Within GGA-PBE, Zr₂TiSnO₈ [No. 119] is found to have a highest phonon frequency at q = 0 for the cell used in the calculation of 846.1 cm^-1.
Within r2SCAN+D3(BJ), a (100)-oriented surface of In₂AlAs₃ [No. 119] (film 10.5 angstroms in thickness) (remark: doubtful: it includes the strain energy of another functional's geometry) is found to have a γ_surf of 0.79 J/m^2.
Within r2SCAN+rVV10, a neutral W self-interstitial (Wᵢ) in TaWS₃Te [No. 156] (24-atom simulation cell, with respect to the elemental phases) (remark: doubtful: it includes the strain energy of another functional's geometry) is found to have an energy of formation of 1.08 eV.
A (110)-oriented surface of B2 WMo [No. 221] (film 17.8 angstroms in thickness) was studied in r²SCAN, where its average DOS within approximately ±0.2 eV of the Fermi level equals 0.582 states/eV per atom.
Within DFT-LDA, a 2D form of In₃GaSe₃S [No. 8] (1 layer thick) (remark: doubtful) is found to have an electron affinity χ of 4.36 eV.
InGa₂AlP₂As₂ [No. 6] was studied in GGA-PBE, where its average nearest-neighbor distance around Ga (CN = 4) equals 2.444 angstrom and its average nearest-neighbor distance around In (CN = 4) equals 2.595 angstrom.
Within DFT-LDA, TaMoS₃Se [No. 156] is found to have an average DOS within approximately ±0.4 eV of the Fermi level of 0.358 states/eV per atom.
Al replacing Mg (Al_{Mg}) (site 1 of 3) in Mg₆SnZnO₈ [No. 12] (8.33% Al doping) was studied in HSE03 (remark: doubtful), where its net spin magnetization integrated over the cell equals 0.000 Bohr magnetons and its maximum site-projected spin moment equals 0.000 Bohr magnetons.
A neutral C vacancy in rhodochrosite (MnCO3) [R-3c] (40-atom cell) was studied in GGA-PBE, where its net spin magnetization integrated over the cell equals 2 Bohr magnetons and its maximum site-projected spin moment equals 4.394 Bohr magnetons.
A (112̄0)-oriented surface of CdZnO₂ [No. 160] (film 5.1 angstroms in thickness) was studied in GGA-PBE, where its electron affinity χ equals 4.61 eV.
Within rSCAN, a 2D form of niobium disulfide (NbS₂) [No. 164] (1 layer thick) is found to have an average DOS within approximately ±0.2 eV of the Fermi level of 0.574 states/eV per atom.
Within PET-OMat-S (machine-learned potential), BaAu₅ [No. 191] is found to have a cell volume per atom of 23.0 Å3/atom. In experiments on it, the volume is 21.23 Å³/atom (diffraction).
Within GGA-PBE, Sc₂FeO₃S [No. 187] is found to have an average DOS within approximately ±0.4 eV of the Fermi level of 0.203 states/eV per atom, a near-E_F spin polarization of -71.96 % and a maximum site-projected spin moment of 3.552 Bohr magnetons.
Within GGA-PBEsol, a (101)-oriented surface of bismuth oxysulfide (Bi₂O₂S) [No. 139] (film 3.6 angstroms in thickness) is found to have a VBM depth below vacuum of 5.21 eV.
Within GGA-PBEsol, Zr₃C [No. 182] is found to have an average DOS within approximately ±0.4 eV of the Fermi level of 0.985 states/eV per atom.
Within GFN1-xTB (tight binding), PbSiGe6 [Amm2] is found to have a transverse acoustic velocity v_T in polycrystalline form of 2.216 km/s and a θ_D^el of 248.7 K.
A (100)-oriented surface of SrCaTi₂O₆ [No. 121] (film 8.1 angstroms in thickness) was studied in GGA-PBEsol, where its electron affinity χ equals 3.72 eV.
In2SeS [Cm] was studied in PBE+D3(BJ), where its unit cell dimension a equals 16.59 angstrom, its lattice constant b equals 3.958 angstrom, its unit cell dimension c equals 6.855 angstrom, its ρ_calc equals 5.080 g/cm³, its mean nearest-neighbor separation equals 2.569 angstrom and its conventional-cell β equals 98.36 degrees.
AuCu3-type LaPb₃ was studied in GGA-PBE, where its average DOS within approximately ±0.2 eV of the Fermi level equals 0.713 states/eV per atom.
A (010)-oriented surface of TiGeSi [No. 43] (film 10.8 angstroms in thickness) was studied in GGA-PBE, where its average DOS within approximately ±0.2 eV of the Fermi level equals 0.644 states/eV per atom.
Within r2SCAN+D4, a (010)-oriented surface of Sr₂CN₂Cl₂ [No. 12] (film 10.6 angstroms in thickness) is found to have an electron affinity χ of 1.07 eV.
Within RPBE, KNa₂AuO₂ [No. 58] is found to have a calculated largest energy gap near the Fermi level of 2.165 eV and a calculated gap between the highest occupied and lowest unoccupied levels of 2.165 eV.
Pb replacing Ge (Pb_{Ge}) in IrPdGe [No. 129] (1 out of 8) was studied in rVV10 (remark: doubtful: it includes the strain energy of another functional's geometry), where its energy of substitution equals 1.33 eV.
Within WC, a (101̄0)-oriented surface of cadmium sulfide (CdS) [No. 194] (film 13.2 angstroms in thickness) (remark: doubtful: it includes the strain energy of another functional's geometry) is found to have a γ_surf of 0.55 J/m^2.